DFT results

Compound  Symmetry  System  Functional  Remark  Result  lab value
Zr2Sn2PtS10  P3m1  -  HSE06+D3(BJ)  -  calculated largest Eg near the Fermi energy 1.307 eV; calculated energy separation between the highest filled and lowest empty states 1.307 eV  -
LiSbS2  R-3, #148  zinc-for-lithium substitution (ZnLi), 8.33% Zn  r²SCAN  -  cell parameter a 14.05 Å; unit-cell edge length c 9.329 Å; mean distance between the dopant and its 6 nearest neighbours 2.723 Å; volumetric strain based on volume per atom 0.086 %  -
Hf3MnIr2  P4/mmm, #123  -  GGA-PBEsol  -  density of states N(E) averaged over approximately EF ± 0.4 eV 0.530 states/eV per atom  -
beta-V2O5  P21/m  Ag substituting for V (4-fold site), 1 in 8  HSE06+D3(BJ)  -  calculated largest Eg near the Fermi energy 2.185 eV; calculated energy separation between the highest filled and lowest empty states 2.185 eV  undoped V2O5 (Pmmn): band gap 2.2 eV (indirect)
Mg4La2PtAg  Amm2, #38  (110) slab, 3.9 Å film  HSEsol  -  calculated E_gap 0.00 eV  -
Hf3Zr3AuSb2  P-62m, #189  -  GGA-PBEsol  -  average volume per atom 21.3 Å3/atom  -
Al4P3As  P3m1, #156  (11-20) slab, 7.8 Å film  MS-PBEl  -  CBM depth below vacuum 3.73 eV  -
CaPtSi  Pnma, #62  (010) slab, 8.7 Å film  HSE12  -  calculated E_gap 0.00 eV  -
Rb3KSn2I12  P1  -  r²SCAN  -  mixing energy relative to K2SnI6 and Rb2SnI6 in the P21/c structure 1.218 meV per atom  -
AgCu4F8  C2/m  neutral Cu vacancy (site 2 of 2), 26-atom cell  HSE06  -  net spin magnetisation per cell 7 μB; highest spin moment of any atom 0.844 μB  -
ZnSiO3  Ibam  Sn substituting for Si, 25% Sn  GW (G₀W₀@r²SCAN)  -  calculated largest Eg near the Fermi energy 5.287 eV; calculated energy separation between the highest filled and lowest empty states 5.287 eV  -
Sc2Mn3Ge  P6_3/mmc, #194  (10-10) slab, 12.7 Å film  HSE06  doubtful: it includes the strain energy of another functional's geometry  surface formation energy -1.48 J/m²  -
SbSeCl  -  sheet  mBEEF  -  CBM depth below vacuum 4.95 eV  -
strontium carbide  C2/m, #12  -  GGA-PBEsol  -  average volume per atom 18.8 Å3/atom  SrC2 (I4/mmm): volume 19.09 Å³/atom (diffraction)
MgLaY  -  (100) film, about 8 Å thick, with In for the outermost Mg  rVV10  -  density of states N(E) averaged over approximately EF ± 0.2 eV 1.795 states/eV per atom  -
MgSc2SnO6  P-3m1, #164  -  GGA-PBEsol  -  K0 124 GPa  -
CdHgZn6Se8  P-42m, #111  -  GGA-PBEsol  -  K0 61 GPa  -
SrFeRhAs2  I-4m2  (100) surface, 6.0 Å film  r²SCAN+rVV10  -  density of states N(E) averaged over approximately EF ± 0.2 eV 0.393 states/eV per atom; spin polarization near the Fermi level -2.55 %; highest spin moment of any atom 2.672 μB  -
platinum diboride  Pmmn, #59  -  GGA-PBEsol  -  average volume per atom 9.8 Å3/atom  -
Lu5ScIrO12  P1, #1  -  GGA-PBEsol  -  G_Hill 71.77 GPa; Hill Young's modulus EH 187.4 GPa; highest zone-center phonon frequency of the computed cell 708.2 1/cm; highest spin moment of any atom 1.260 μB; mixing energy relative to Sc6IrO12 and Lu6IrO12 in the R-3 structure 2.239 meV per atom; polycrystalline Poisson's ratio ν (Hill average) 0.306  -
Sc2FeCo3  R-3m, #166  -  r²SCAN  -  density of states N(E) averaged over approximately EF ± 0.4 eV 0.694 states/eV per atom; spin polarization near the Fermi level -43.79 %; highest spin moment of any atom 2.614 μB  -
Ir2Sn3  C2/c, #15  -  HSE12  -  calculated E_gap 0.00 eV  -
chalcopyrite-type zinc silicon phosphide  -  lead-for-zinc substitution (PbZn), 1 in 8  LDA  -  highest spin moment of any atom 0.000 μB  -
TaNbWMo  P4mm, #99  (110) slab, 6.8 Å film  r²SCAN  -  electron work function 4.73 eV  -